Simulation summary

Sn₂SSe (R3̄m) | PET-OMAD-S (machine-learned potential) (remark: without LO-TO splitting) | ω_max(Γ) 173 cm-1
Be12Pt (I4/mmm), +1.5% uniaxial strain along [001] | CHGNet 0.3.0 (machine-learned potential) (remark: without LO-TO splitting) | ω_max(Γ) 647 cm-1
KBaI₃ (P4/mbm) | GGA-PBE (remark: without LO-TO splitting) | ω_max(Γ) 123 cm-1
diamond (carbon), (001)-plane biaxial strain: +2%, cell clamped out of plane | r²SCAN (remark: without LO-TO splitting) | ω_max(Γ) 1283 cm-1; vs experiment: unstrained C (diamond, Fd-3m): highest zone-centre phonon 1332.3 cm⁻¹ (Raman)
CsCl-type ruthenium monosilicide (Pm3̄m), [001], [110] shear strain component = +2.4% | GGA-PBE (remark: without LO-TO splitting) | ω_max(Γ) 251 cm-1
ilmenite zinc metastannate, (0001)-plane biaxial strain: +1.5%, cell clamped out of plane | PET-OMat-S (machine-learned potential) (remark: without LO-TO splitting) | ω_max(Γ) 559 cm-1
rock salt titanium monocarbide | r²SCAN (remark: without LO-TO splitting) | ω_max(Γ) 512 cm-1
HfO₂ (hafnia) (P4₂/nmc) | GGA-PBEsol (remark: without LO-TO splitting) | ω_max(Γ) 666 cm-1; vs experiment: HfO2 (monoclinic, P21/c): highest zone-centre phonon 774 cm⁻¹ (highest Raman-active mode, Raman spectroscopy)
In2BSb3 (Imm2) | GGA-PBEsol (remark: without LO-TO splitting) | ω_max(Γ) 534 cm-1
Ta₂O₅ (tantala) (Cmmm), ε_biax = +0.75% in the (001) plane | revPBE (remark: without LO-TO splitting) | ω_max(Γ) 782 cm-1
Ga₂PAs (Pmn2₁), ε_biax = +2% in the (001) plane | GGA-PBEsol (remark: without LO-TO splitting) | ω_max(Γ) 353 cm-1
Li₂MnO₂ (P3̄m1), uniaxially strained by +0.5% along [0001] | SevenNet-l3i5 (machine-learned potential) (remark: without LO-TO splitting) | ω_max(Γ) 540 cm-1
ScIn₂AlO₆ (R3) | SevenNet-0 (machine-learned potential) (remark: without LO-TO splitting) | ω_max(Γ) 623 cm-1
ZrSiCSn (Pmn21) | MACE-MPA-0 (machine-learned potential) (remark: without LO-TO splitting) | ω_max(Γ) 645 cm-1
Au₃Cu₃Sn₂ (Pmm2) | MACE-MPA-0 (machine-learned potential) (remark: doubtful: it relaxed to a cell whose proportions differ from the given one's by over 8%; without LO-TO splitting) | ω_max(Γ) 181 cm-1
CSi₃ (P4̄m2), at a pressure of 3 GPa | PET-OMAD-S (machine-learned potential) (remark: without LO-TO splitting) | ω_max(Γ) 683 cm-1
K₂TaNbO₆ (P4/mmm) | GGA-PBEsol (remark: without LO-TO splitting) | ω_max(Γ) 819 cm-1
CaInAs (P-62m), on the lattice of CaAgAs | PET-OMAD-S (machine-learned potential) (remark: without LO-TO splitting) | ω_max(Γ) 232 cm-1
HgZn₂SeTe₂ (P3m1), (0001)-plane biaxial strain: -3.6%, cell clamped out of plane | Stillinger-Weber (force field) (remark: without LO-TO splitting) | ω_max(Γ) 327 cm-1
HfWO₅ (Pmc2₁) | PET-OMat-S (machine-learned potential) (remark: without LO-TO splitting) | ω_max(Γ) 968 cm-1
SiO₂ (silicon dioxide) (I4₁/amd), uniaxially strained by -0.8% along [100] | SevenNet-0+D3(BJ) (machine-learned potential) (remark: without LO-TO splitting) | ω_max(Γ) 929 cm-1; vs experiment: unstrained SiO2 (P42/mnm): highest zone-centre phonon 966.2 cm⁻¹ (Raman)
ZrNbN₂ (P4/mmm), ε_biax = -3.6% in the (110) plane | SevenNet-l3i5 (machine-learned potential) (remark: without LO-TO splitting) | ω_max(Γ) 587 cm-1
Ga2AlAs3 (Imm2), +2% biaxial strain in the (001) plane, other dimensions held | DFT-LDA (remark: without LO-TO splitting) | ω_max(Γ) 346 cm-1
SrZrN₂ (R3̄m), ε_biax = -2.4% in the (0001) plane | PET-MAD-S 1.6 (machine-learned potential) (remark: without LO-TO splitting) | ω_max(Γ) 627 cm-1
SrBaZr₂O₆ (Pmm2) | MACE-MPA-0 (machine-learned potential) (remark: without LO-TO splitting) | ω_max(Γ) 746 cm-1
TaNb₃N₄ (C2/m) | PET-OMat-S (machine-learned potential) (remark: without LO-TO splitting) | ω_max(Γ) 600 cm-1
GaBP₂ (P3m1) | DFT-LDA (remark: without LO-TO splitting) | ω_max(Γ) 722 cm-1
Cu₂InGaO₄ (C2/m), at a pressure of 2.5 GPa | r²SCAN (remark: without LO-TO splitting) | ω_max(Γ) 711 cm-1
ZnSnN2 (R3m) | PBE+D3(BJ) (remark: without LO-TO splitting) | ω_max(Γ) 617 cm-1
TaP (tantalum phosphide) (P6̄m2), same cell size and shape as MoP | GGA-PBEsol (remark: without LO-TO splitting) | ω_max(Γ) 429 cm-1; vs experiment: unstrained TaP (I41md): highest zone-centre phonon 411 cm⁻¹ (single crystal, Raman at room temperature)
CdZnSe₂ (R3m), ε_biax = +4.5% in the (0001) plane | Stillinger-Weber (force field) (remark: without LO-TO splitting) | ω_max(Γ) 298 cm-1
W₃Ta₄ (R3̄m) | PET-OMat-S (machine-learned potential) (remark: without LO-TO splitting) | ω_max(Γ) 172 cm-1